- hexagonal ordered Hg0.5Zn0.5Te (P6_3mc), Te-site P (PTe) (next to 1 Hg and 3 Zn), with 6.25% phosphorus: r2SCAN a-axis length 4.412 Å, c-axis length 14.74 Å, average nearest-neighbor distance at the 4-coordinate dopant site 2.388 Å, relative change in volume per atom -2.701 %
- orthorhombic ordered Sn0.4Ge0.2Si0.4 (Imm2), Si-site As (AsSi) (site 3 of 4), with 12.5% arsenic: r2SCAN a-axis length 4.219 Å, cell length b 4.233 Å, c-axis length 29.61 Å, average nearest-neighbor distance at the 4-coordinate dopant site 2.536 Å, relative change in volume per atom 1.247 %
- orthorhombic Li2NaRbO2 (Pmn2_1): PBEsol a-axis length 3.434 Å, cell length b 6.104 Å, c-axis length 8.977 Å, crystallographic density Dx 2.724 g cm⁻³, average nearest-neighbour interatomic distance 2.100 Å, separation of the closest pair of atoms 1.839 Å
- monoclinic Pt3CrSe8 (P2/m): rev-vdW-DF2 a-axis length 5.109 Å, cell length b 3.740 Å, c-axis length 12.90 Å, crystallographic density Dx 8.548 g cm⁻³, average nearest-neighbour interatomic distance 2.522 Å, conventional-cell β 90.11 °
- hexagonal zirconium trichloride (P6_3/mcm), Zr-site Hf (HfZr), +1.6% equibiaxial strain parallel to (0001), Hf doping level 25%: rev-vdW-DF2 a-axis length 6.468 Å, c-axis length 5.990 Å, average nearest-neighbor distance at the 6-coordinate dopant site 2.510 Å, relative change in volume per atom -0.520 %
- gold, (311)-oriented film, thickness: approx. 9 Å: PBEsol a-axis length 2.885 Å, cell length b 9.570 Å, average nearest-neighbour interatomic distance 2.800 Å, thickness between the outermost atoms 7.089 Å
- CsKH2F4 (I422), under -1.5% of biaxial strain in the (001) plane: PBEsol a-axis length 5.836 Å, c-axis length 7.395 Å
- Fe2NiSe3 (P21/m): rev-vdW-DF2 (remark: doubtful) a-axis length 5.457 Å, cell length b 3.619 Å, c-axis length 10.97 Å, crystallographic density Dx 6.245 g cm⁻³, average nearest-neighbour interatomic distance 2.299 Å, conventional-cell β 90.97 °
- monoclinic Zn3Pt3Ge2 (Pm), Zn-site In (InZn) (next to 5 Pt and 1 Zn), 1 of 12 replaced: PBEsol a-axis length 5.730 Å, cell length b 3.555 Å, c-axis length 6.255 Å, average nearest-neighbor distance at the 6-coordinate dopant site 2.735 Å, relative change in volume per atom 1.972 %
- Sc4InAl2GaN8 (P2/m), Si substituting for Al, 1 in 4: PBEsol a-axis length 5.407 Å, cell length b 3.075 Å, c-axis length 10.29 Å, relative change in volume per atom 0.544 %
- ScGe2SbTe5 (P3m1), Cl substituting for Te (next to 3 Ge and 3 Sb), 1 in 20: rev-vdW-DF2 a-axis length 4.187 Å, c-axis length 17.21 Å, average nearest-neighbor distance at the 6-coordinate dopant site 3.130 Å, relative change in volume per atom -0.356 %
- monoclinic Al2GaIn2As5 (Cm): PBE a-axis length 13.86 Å, cell length b 4.177 Å, c-axis length 10.23 Å, crystallographic density Dx 4.686 g cm⁻³, average nearest-neighbour interatomic distance 2.518 Å, conventional-cell β 119.4 °
- Cu2Sb-type manganese aluminum germanide, Mn-site Co (CoMn), with 25% cobalt: PBEsol a-axis length 3.869 Å, c-axis length 5.708 Å, average nearest-neighbor distance at the 12-coordinate dopant site 2.574 Å, relative change in volume per atom -0.943 %
- CaSrO4 (I422): PBEsol a-axis length 4.851 Å, c-axis length 6.307 Å, crystallographic density Dx 4.290 g cm⁻³, average nearest-neighbour interatomic distance 1.832 Å, separation of the closest pair of atoms 1.486 Å
- delafossite silver indium oxide: PBEsol a-axis length 3.279 Å, c-axis length 18.82 Å; vs measured: a = 3.277, c = 18.878 Å (diffraction)
- tetragonal ordered GaP0.5Sb0.5 (P-4m2), Sb-site Sn (SnSb), with 12.5% tin: PBE a-axis length 4.126 Å, c-axis length 5.906 Å, average nearest-neighbor distance at the 4-coordinate dopant site 2.602 Å, relative change in volume per atom -0.104 %
- 1T'-tantalum ditelluride (C2/m): PBEsol a-axis length 14.58 Å, cell length b 3.593 Å, c-axis length 9.305 Å, crystallographic density Dx 9.533 g cm⁻³, average nearest-neighbour interatomic distance 2.727 Å, conventional-cell β 110.8 °; vs measured: a = 14.76, b = 3.63, c = 9.32 Å (X-ray diffraction at room temperature, on the paper's own axes), density 9.4 g/cm³ (monoclinic, 298 K)
- rhombohedral Au3Be4Mg (R3): PBE a-axis length 6.445 Å, c-axis length 8.848 Å
- orthorhombic IrRuO4 (Cmmm), biaxially strained by -1.5% in the (100) plane (tetragonal {110}): PBEsol a-axis length 6.232 Å, cell length b 6.381 Å, c-axis length 3.087 Å
- rhombohedral NbHfC2 (R-3m), C-site N (NC), 1 of 14 replaced: PBE a-axis length 3.216 Å, c-axis length 15.81 Å, average nearest-neighbor distance at the 6-coordinate dopant site 2.296 Å, relative change in volume per atom -0.323 %
- tetragonal Ta2AgSb3 (P-4m2): PBEsol a-axis length 3.833 Å, c-axis length 8.311 Å
- molybdenum ditelluride, atomically thin sheet: PBEsol a-axis length 3.483 Å, average nearest-neighbour interatomic distance 2.701 Å, thickness between the outermost atoms 3.605 Å, average distance between Mo and its 6 nearest neighbours 2.701 Å
- ZrC (P63/mmc): PBEsol a-axis length 3.860 Å, c-axis length 4.673 Å
- trigonal ordered ZnS0.75Se0.25 (P3m1), Se-site As (AsSe) (site 1 of 2), with 16.7% arsenic: PBE a-axis length 3.885 Å, c-axis length 25.61 Å, average nearest-neighbor distance at the 4-coordinate dopant site 2.411 Å, relative change in volume per atom -0.093 %